Computed values

| compound | symmetry | system | functional | remark | result | experiment |
|---|---|---|---|---|---|---|
| In7P2As3Sb2 | No. 160 | [0001] axis strained by +1.5%, remaining dimensions unchanged | HSE | - | computed electronic band gap 0.0 eV | - |
| Ag3Cu3Ga2 | No. 47 | in the Pd3Cu3Ga2 lattice | DFT-LDA | - | average DOS within approximately ±0.2 eV of the Fermi level 0.259 states/eV per atom | - |
| PdCo4 | No. 87 | - | PET-OMat-S (machine-learned potential) | - | formation energy from the elements 0.1 eV atom⁻¹ | - |
| C6H8Cl2N2Pd | P2/c | - | r2SCAN+rVV10 | - | lattice parameter a 6.938 Å; lattice constant b 10.37 Å; cell length c 6.573 Å; ρ 2.236 g/cc; avg. NN distance r_NN 1.277 Å; conventional unit cell angle β 116.3 deg | a = 7.073, b = 10.408, c = 6.702 Å (single crystal, 296 K, single-crystal X-ray diffraction, on the paper's own axes) |
| LiIr2AgO6 | No. 146 | +1% uniaxial strain parallel to [11-20] | BEEF-vdW | - | computed electronic band gap 0.0 eV | - |
| Hf2O | P-3m1 | - | HSE | - | computed electronic band gap 0.0 eV | - |
| Fe4Co4SiGe3 | No. 9 | - | GGA-PBEsol | - | computed electronic band gap 0.0 eV | - |
| UCoP2 | No. 129 | +1% uniaxial strain parallel to [001] | DFT-LDA | - | total magnetic moment per atom 0.2 μ_B/atom | - |
| Cs2PdHgBr6 | I4/mmm | - | DD-r2SCANH | - | computed smallest direct gap 2.695 eV; optical transition energy (median) 6.178 eV | - |
| Li2ZnTi3O8 | No. 198 | -0.8% isotropic strain within the (001) plane | r²SCAN | - | average volume per atom 10 Å3/atom | - |
| SrHSeBr | No. 186 | - | r²SCAN | - | formation energy from the elements -1.5 eV atom⁻¹ | - |
| LaNiAs2 | No. 129 | +1% isotropic strain within the (001) plane | HISS+SOC | - | average DOS within approximately ±0.2 eV of the Fermi level 0.348 states/eV per atom; elastic strain energy 2.208 meV/atom; average in-plane stress (tensile positive) 1.640 GPa | - |
| Ba2ReNiO6 | No. 225 | in the Ba2UNiO6 lattice | PBEsol+DMFT | - | largest long-lived d-shell local moment in the paramagnetic state 1.923 μ_B; max. instantaneous d moment 1.951 μ_B | - |
| Ti5Cu3Ru2 | No. 156 | - | PET-OMat-S (machine-learned potential) | - | average volume per atom 15 Å3/atom | - |
| open-framework Si (Si24) | No. 63 | - | MS0 | - | conduction-band effective mass 0.32 m_e | Si (Fd-3m): electron mass 0.191 mₑ (the transverse mass) |
| Ti2Pd2GaSb | No. 40 | under 5 GPa pressure | r²SCAN | - | largest Ti–ligand distance in the first coordination shell 3.069 Å; dilatation ΔV/V -3.370 % | - |
| AuCu2GeTe4 | No. 121 | +2% isotropic strain within the (001) plane | PET-MAD-S 1.6 (machine-learned potential) | - | average volume per atom 28 Å3/atom | - |
| Sr3Li4Si2 | C2/m | - | r²SCAN | - | mean distance between the lithium site and the 3 closest atoms 2.863 Å | - |
| CaNi2AlIn | No. 119 | - | MACE-MPA-0 (machine-learned potential) | - | G_VRH 25.10 GPa; Hill-averaged Young's modulus 67.16 GPa; C11 96.06 GPa; C12 45.21 GPa; C13 59.56 GPa; C33 103.7 GPa | - |
| LiScHfCoCu2Al3 | Pm | - | PET-OMat-S (machine-learned potential) | - | bulk modulus B 95 GPa | - |
| SnCd3S4 | No. 6 | - | GGA-PBEsol | - | average volume per atom 25 Å3/atom | - |
| Hf2V2SiGe | No. 65 | - | MS1 | - | average DOS within approximately ±0.4 eV of the Fermi level 0.529 states/eV per atom | - |
| BaSr3SeTe3 | No. 38 | -2% isotropic strain within the (010) plane | PET-OMAD-S (machine-learned potential) | - | elastic strain energy 9.105 meV/atom; average in-plane stress (tensile positive) -2.164 GPa | - |
| Pt3TeS3Se2 | P3m1 | -1% biaxial strain in the (0001) plane | OFR2 | - | average DOS within approximately ±0.2 eV of the Fermi level 0.142 states/eV per atom | - |
| Fe6CSi2 | No. 189 | nonmagnetic calculation | PBEsol+SOC | doubtful: it includes the strain energy of another functional's geometry | energy relative to the ferromagnetically initialized state 91.31 meV per Fe atom | - |
| In3ScO6 | No. 148 | +1.8% shear, axes [11-20] and [0001] | r²SCAN | - | avg. NN distance r_NN 2.111 Å; smallest first-neighbour distance of indium 2.124 Å; largest In–ligand distance in the first coordination shell 2.280 Å | - |
| InAu2Sb | No. 123 | +0.5% uniaxial strain parallel to [100] | r²SCAN | - | average DOS within approximately ±0.2 eV of the Fermi level 0.372 states/eV per atom; Fermi velocity averaged over the Fermi surface 11.11 10⁵ m/s | - |
| Ni5LiP | P4/mmm | +4.5% uniaxial strain along [110], other dimensions held | DFT-LDA | - | total magnetic moment per atom 0.0 μ_B/atom | - |
| Ba2Sr4N3H3 | C2/m | - | r²SCAN | - | average volume per atom 21 Å3/atom | - |
| Mn3Pd4In | No. 139 | under 4 GPa pressure | PET-OMat-S (machine-learned potential) | not the ground state | average volume per atom 15 Å3/atom | - |
| Ta6MoW4Cu | Imm2 | - | r²SCAN | - | average DOS within approximately ±0.4 eV of the Fermi level 0.723 states/eV per atom | - |
| CdSc2HfO6 | No. 187 | - | mBEEF | - | formation energy from the elements -3.0 eV atom⁻¹ | - |